DFT results

YLaCl₆ [P6̄] by r2SCAN -> volume 25 Å^3/atom
Ti₂EuSrO₆ [Fm3̄m] by PBEsol -> volume 12 Å^3/atom
Sb₂Se₃ (antimony selenide) [Pnma] by CHGNet 0.3.0+D3(BJ) (machine-learned potential) -> volume 25 Å^3/atom [lab value: volume 26.92 Å³/atom (diffraction)]
marcasite-type ruthenium diantimonide by PBEsol -> volume 21 Å^3/atom [lab value: volume 21.05 Å³/atom (diffraction)]
FeAs2 [Pnnm] by MACE-MPA-0 (machine-learned potential) -> volume 15 Å^3/atom [lab value: volume 15.24 Å³/atom (diffraction)]
Al₂Ga₂InAsP₄ [Cm] by MACE-MPA-0 (machine-learned potential) -> volume 22 Å^3/atom
CdTe (cadmium telluride) by PW91 -> volume 36 Å^3/atom [lab value: volume 34.01 Å³/atom (diffraction)]
SnTi₂Ba₃O₉ [Cmmm] by PBE -> volume 14 Å^3/atom
TaSe₂ (tantalum diselenide) [P6₃/mmc] by PBE+D3(BJ) -> volume 21 Å^3/atom [lab value: volume 21.58 Å³/atom (diffraction)]
SnSiO₄ [C2] by PBE -> volume 18 Å^3/atom
Hg₂STe [P3m1] by PET-OMat-S (machine-learned potential) -> volume 32 Å^3/atom
Rh₃Si₂ [P3̄m1] by PBEsol -> volume 14 Å^3/atom
wurtzite GaN [P63mc] by Tersoff (force field) -> volume 11 Å^3/atom [lab value: volume 11.52 Å³/atom (diffraction)]
Cd5STe4 [Cm] by Stillinger-Weber (force field) -> volume 32 Å^3/atom
ZrTiSi4 [F222] by MACE-MPA-0 (machine-learned potential) -> volume 15 Å^3/atom
AlN [F-43m] by r2SCAN -> volume 10 Å^3/atom [lab value: AlN (P63mc): volume 10.43 Å³/atom (diffraction)]
InSc₂Y₉N₁₂ [C2/m] by PBE -> volume 14 Å^3/atom
zinc-blende indium nitride by PBEsol -> volume 16 Å^3/atom [lab value: InN (P63mc): volume 15.39 Å³/atom (diffraction)]
Sn₂AgCu₂Co₃ [Pmm2] by PET-OMat-S (machine-learned potential) -> volume 14 Å^3/atom
Ba₄SiGe₃O₁₂ [P1] by MACE-MPA-0 (machine-learned potential) -> volume 18 Å^3/atom
GaIn₂Sc₃N₆ [C2/m] by r2SCAN -> volume 11 Å^3/atom
Sn₂TaHfS₈ [P2/m] by PBE+D3(BJ) -> volume 22 Å^3/atom
GeSnSi₂O₈ [Pmmm] by PBE -> volume 10 Å^3/atom
BiAgSCl₂ [Cmcm] by PBEsol -> volume 23 Å^3/atom [lab value: volume 24.02 Å³/atom (diffraction)]